Simulation summary

Task: estimate the PBEsol result for the (010) facet of SnGeSb2Se2Te3 (Cm) (film thickness 5.9 Å).
Answer: average nearest-neighbor distance ⟨d_NN⟩ 2.686 angstrom, height difference between the highest and lowest nuclei in the film 3.580 angstrom and minimum atomic pair distance r_min 2.550 angstrom

Task: estimate the PBE result for the (10-10) facet of LaPtIn (P-62m) (film thickness 13.4 Å).
Answer: average nearest-neighbor distance ⟨d_NN⟩ 2.919 angstrom, height difference between the highest and lowest nuclei in the film 11.82 angstrom and minimum atomic pair distance r_min 2.803 angstrom

Q: What does PBE give for Pd3Au2CuSn6 (P-3m1)?
A: The electronic density of states near the Fermi level (within about 0.4 eV) is 0.403 states/eV per atom.

Task: estimate the PBEsol result for the (100) facet of AgCuIn4 (I422) (film thickness 13.5 Å).
Answer: surface energy σ 0.69 J/m2

Q: What does PBE give for the (001) facet of Ta3V2C5 (Immm) (film thickness 15.3 Å) (remark: doubtful: it includes the strain energy of another functional's geometry)?
A: The surface energy σ is 3.54 J/m2.

Task: estimate the PBEsol result for a neutral Sb-on-As antisite (site 2 of 3) in Al5PAs3Sb (R3m) (70-atom cell).
Answer: mean outward NN displacement Δr around the defect 0.143 angstrom and largest displacement of a host atom 0.150 angstrom

Q: What does PBE+D3 give for the (110) facet of zinc-blende CdO (film thickness 10.9 Å)?
A: The ionization energy is 5.58 eV.

Q: What does PBE+D3(BJ) give for an ultrathin sheet of SnO2 (P-3m1) (1-layer-thick film)?
A: The calculated smallest direct gap is 3.128 eV.
Experimentally, bulk SnO2 (P42/mnm) has a band gap of 3.6 eV (300 K, optical).